Computed values

Ge₅Si₇ [R3] by GFN1-xTB (tight binding) => bulk modulus B0 78 GPa
AgCrTe₂ (112̄0) [R3m], film 6.2 angstroms in thickness by r2SCAN => max. atomic spin moment ms 3.418 μ_B
GeMgN₂ (112̄0) [P3m1], film 6.4 angstroms in thickness by PBEsol => E_surf 1.2 J m-2
Ru₂Si₃WZr₃ [Amm2] by PBEsol => V/N 16 Å³ per atom
Fe [Fm-3m], (001) surface, 8.5 Å film by PBEsol (remark: doubtful) => work function 5.0 eV [experimental value: Fe (Im-3m): work function 4.4 eV ((001) face, approximate value)]
ordered Hf₀.₈Ti₀.₂C [C2/m] by PBEsol => V/N 12 Å³ per atom
N₂RuW [P3m1], neutral C in an interstitial position (Cᵢ), 32 atoms per supercell, pure elements as reference by r2SCAN => formation energy 5.5 eV
AgCuS [Pnma], substitutional Cl on the S site (Cl_{S}), site fraction 1/8 by PBEsol => substitution energy E_sub 0.6 eV
1T-HfSe₂ [P3̄m1], nanosheet, layer count 4 by HSE06@PBE => ionization energy 5.9 eV
CuPt-ordered Al₀.₅Ga₀.₅As (112̄0), film 4.0 angstroms in thickness by PBE (remark: doubtful: it includes the strain energy of another functional's geometry) => E_surf 0.5 J m-2
ScZnAlO4 [R3m], neutral Zn interstitial, 28-atom cell, from the pure elements by PBEsol => formation energy 4.8 eV
AlInGaSb3 [P1] by WC (remark: doubtful: it includes the strain energy of another functional's geometry) => mixing energy relative to In₂GaSb₃ and Al₂GaSb₃ in the Cc structure 1.807 meV per atom
AuLaO₂ [P6₃/mmc], substitutional Hg on the La site (Hg_{La}), site fraction 1/8 by PBEsol => substitution energy E_sub 9.3 eV
RbLiS [P4/nmm], Sb substituting for S, 1 in 8 by PBEsol => substitution energy E_sub 3.5 eV
ordered AlSb₀.₅As₀.₅ [P4̄m2] by PET-OMat-S (machine-learned potential) => G_VRH 32.85 GPa, polycrystalline Young's modulus (Hill) 82.77 GPa, elastic stiffness c11 107.1 GPa, elastic stiffness c12 22.45 GPa, elastic stiffness c13 42.38 GPa, elastic stiffness c33 88.28 GPa
CdCl2-type NiCl2 [R-3m], sheet, 2 layers by LDA+U => net magnetization 0.7 μB/atom
Al₂Cu [P3̄m1] by r2SCAN => electronic density of states near the Fermi level (within about 0.4 eV) 0.256 states/eV per atom
ordered Sn₀.₅Ge₀.₅Se₂ [P2/m], nanosheet, 1L by PBE+D3(BJ) => average nearest-neighbor distance 2.609 Å, separation of the outermost nuclei along the surface normal 3.149 Å, a 3.707 Å, b-axis lattice constant 6.432 Å
delafossite CuInO₂ by r2SCAN => a 3.312 Å, c lattice constant 17.38 Å [experimental value: a = 3.292, c = 17.388 Å (diffraction)]
HfSe₆Sn₂ [C2/m], nanosheet, 1L by PBE+D3(BJ) => ionization energy 5.8 eV
AgAsFe [P4/nmm] by MACE-MPA-0 (machine-learned potential) => lowest zone-centre optic mode frequency (negative when imaginary) 68.10 cm^-1
H₆LiNaSi (110) [F4̄3m], film 7.5 angstroms in thickness by HSE06@PBE => computed minimum vertical band gap 2.725 eV
Bi₂Te₃ [R3̄m] by PBE+D3(BJ) => formation energy per atom -0.2 eV/atom [experimental value: formation enthalpy -77.4 kJ/mol (298 K)]
zinc-blende Si₀.₅Ge₀.₅ by r2SCAN => computed bandgap energy 0.8 eV [experimental value: Si0.5Ge0.5 (alloy, amorphous): optical gap 1.45 eV (film, hydrogenated a-Si,Ge:H, about 50 at.% Ge, glow discharge, Tauc plot)]
AlGa₂InS₆ (010) [Cm], film 7.4 angstroms in thickness by PET-OMAD-S (machine-learned potential) => E_surf 0.5 J m-2
CaCuAlSb2 [P3m1], (11-20) surface, 4.4 Å film by PBE => ionization energy 4.5 eV
orthorhombic OsB2 [Pmmn], (100) surface, 8.6 Å film by MS2 => work function 5.1 eV
ordered AlSb₀.₇₅As₀.₂₅ [P4̄3m], neutral As on the Sb site (As_{Sb}), 32 atoms per supercell, pure elements as reference by TPSS (remark: doubtful: it includes the strain energy of another functional's geometry) => formation energy -0.6 eV
Cs2PdPt2S4 [C2/m] by PET-MAD-S 1.6 (machine-learned potential) => S-wave velocity of the polycrystalline material 1.347 km/s, Debye temperature derived from elastic moduli 148.9 K
AlInO₃ (112̄0) [R3c], film 10.4 angstroms in thickness by PBE+D3(BJ) => EA 5.0 eV
BiGeSb₃SnTe₈ [Cm] by PBE+D3(BJ) => formation energy per atom -0.2 eV/atom
RuSiTi [Pnma] by PET-OMAD-S (machine-learned potential) => formation energy per atom -0.8 eV/atom